[PBEsol] Ni2PtAl5 (space group Imm2): formation energy per atom = -0.5 eV atom⁻¹
[WC] tetragonal Ag₂Zn₅Al (space group I4/mmm), I4/mmm before relaxation (remark: doubtful: it includes the strain energy of another functional's geometry): formation energy per atom = 0.0 eV atom⁻¹
[r2SCAN] tetragonal Sn₂ZnBi₂ (space group I4/mmm): formation energy per atom = 0.3 eV atom⁻¹
[LDA] monoclinic Li₂Al₂SiS₆ (space group Cc) (remark: doubtful: it includes the strain energy of another functional's geometry): formation energy per atom = -1.2 eV atom⁻¹
[r2SCAN] orthorhombic OsSn₂ (space group Fmmm) (remark: doubtful: it includes the strain energy of another functional's geometry): formation energy per atom = 0.2 eV atom⁻¹
[LDA] tetragonal Au₆Si (space group P4/mmm): formation energy per atom = 0.0 eV atom⁻¹
[rev-vdW-DF2] monoclinic Ba₅Se₂I₆ (space group C2/m): formation energy per atom = -2.0 eV atom⁻¹
[PET-OMat-S (machine-learned potential)] rhombohedral KHfTe₂ (space group R3m): formation energy per atom = -0.9 eV atom⁻¹
[HSE06] hexagonal Sc₃As₂Se (space group P6₃/mmc) (remark: doubtful: it includes the strain energy of another functional's geometry): formation energy per atom = -1.7 eV atom⁻¹
[RPA@PBEsol] VFeGa (space group I4mm) (remark: doubtful: it includes the strain energy of another functional's geometry): formation energy per atom = -0.2 eV atom⁻¹
[HSE06] monoclinic Ga₂F₃ (space group C2/m) (remark: doubtful: it includes the strain energy of another functional's geometry): formation energy per atom = -2.1 eV atom⁻¹
[PBEsol+D3(BJ)] trigonal Ga₃PAsSb (space group P3m1) (remark: doubtful: it includes the strain energy of another functional's geometry): formation energy per atom = -0.2 eV atom⁻¹
[r2SCAN] cubic TiIn₇ (space group Fm-3m): formation energy per atom = 0.0 eV atom⁻¹
[RPA@r2SCAN] SrO (space group P63/mmc): formation energy per atom = -2.9 eV atom⁻¹ [measured: SrO (Fm-3m): formation enthalpy -590.4 kJ/mol, or -3.06 eV/atom (298 K)]
[r2SCAN] tetragonal MgScGa₆ (space group P4/mmm): formation energy per atom = -0.3 eV atom⁻¹
[WC] cubic TiTaW₄ (space group F-43m) (remark: doubtful: it includes the strain energy of another functional's geometry): formation energy per atom = 0.1 eV atom⁻¹
[PBEsol] monoclinic lanthanum manganite (space group C2/m) (remark: not the ground state): formation energy per atom = -2.7 eV atom⁻¹ [measured: LaMnO3 (Pnma): formation enthalpy -1425 kJ/mol (298.15 K, experimental standard enthalpy)]
[MACE-MPA-0 (machine-learned potential)] tetragonal U₂Ni₂In (space group P4/mbm): formation energy per atom = -0.1 eV atom⁻¹
[SOGGA] orthorhombic Pt₂GeSn (space group Fdd2): formation energy per atom = -0.5 eV atom⁻¹
[LDA] monoclinic TaNbC₂ (space group Pm) (remark: doubtful: it includes the strain energy of another functional's geometry): formation energy per atom = -0.7 eV atom⁻¹
[N12] trigonal NbTi₂SiC₄ (space group P3m1): formation energy per atom = 0.0 eV atom⁻¹
[PBEsol] L12 SnNi₃: formation energy per atom = -0.2 eV atom⁻¹ [measured: SnNi3 (LT, P63/mmc): formation enthalpy -93.8 kJ/mol (298 K)]
[r2SCAN] tetragonal Ac₂Y₄O₈IBr (space group I4/mmm): formation energy per atom = -3.5 eV atom⁻¹
[RPA@r2SCAN] tetragonal Ti₅Pt₃ (space group P-4m2): formation energy per atom = -0.8 eV atom⁻¹